Calculated properties

formula, symmetry, case, experimental value, method, remark, net magnetization [μ_B/atom]
PbFe, P6/mmm, -, -, GGA-PBEsol, -, 1.11
CrMo2HfN4, P3m1, -, -, SCAN, -, 0.00
InPtMn2, F-43m, -, "InPtMn2 (inverse tetragonal Heusler, I-4m2): saturation moment per atom = 0.4 μB (1.8 K, magnetometry)", SOGGA, -, 0.09
Co8MoWTi2, P3m1, at 6 GPa, -, AM05, -, 0.37
VZrHf2N4, Pmmm, at 6 GPa, -, GGA-PBEsol, "doubtful: the run may have ended in a false, metastable or unconverged electronic or spin state", 0.00
RhFe4, I4/m, -, Fe0.8Rh0.2 (alloy): saturation moment per atom = 2.42 μB, GGA-PBEsol, -, 2.19
PtCo2, Cmcm, spins up-up-down-down, -, LDA, -, 0.00
CoFe3Si4, R3, +1.2% biaxial strain in the (0001) plane, -, WC, -, 0.22
AgMn4C2As, P-6m2, -, -, PBEsol+SOC, -, 1.06
Ta3Ni2Pt3Co, Imm2, -, -, GGA-PBEsol, doubtful: the cell isn't fully relaxed, 0.00
Zn5MnIr2, I4/mmm, -, -, GGA-PBEsol, -, 0.45
PtUSb, P63/mmc, -, -, LDA, -, 0.66